DFT results

When Mo0.5W0.5Se2 (monolayer, P63/mmc) is measured, the optical gap is 1.57 eV (monolayer, 300 K, photoluminescence). Calculations on the $\mathrm{As_{Se}}$ defect (site 2 of 4) in ordered Mo$_{0.5}$W$_{0.5}$Se$_2$ in P$\bar{3}$m1, trigonal (1/24 substitution) with PBE+D3(BJ) yield a computed widest gap near the Fermi level of 0.356 eV and a computed gap between filled and empty levels of 0.000 eV.
With DFT (r2SCAN), we obtain for Ta$_2$WMo$_2$ (010) in Fmmm, orthorhombic (4.6 Å thick film) a density of states within about 0.2 eV of the Fermi level of 1.011 states/eV per atom.